Measurements on NiAs2O6 (P-31m) find an ordered moment of 2.11 μB (for Ni). With AM05, we obtain for NiAs2O6 (P-31m) a maximum spin magnetic moment on a single atom of 1.606 μB.
Calculations on Zr2Ti4NbN7 (R-3m) (at 3 GPa) with rSCAN yield an electronic DOS in a window of about ±0.4 eV centered on the Fermi energy of 0.388 states/eV per atom.
Calculations on PbSiGe2 (P-4m2) with DFT (PBEsol) yield a formation energy of 0.22 eV atom⁻¹.
Calculations on ordered Sn0.5Ge0.5S (R-3m) with DFT (PBE) yield a V/N of 22.3 Å³ per atom.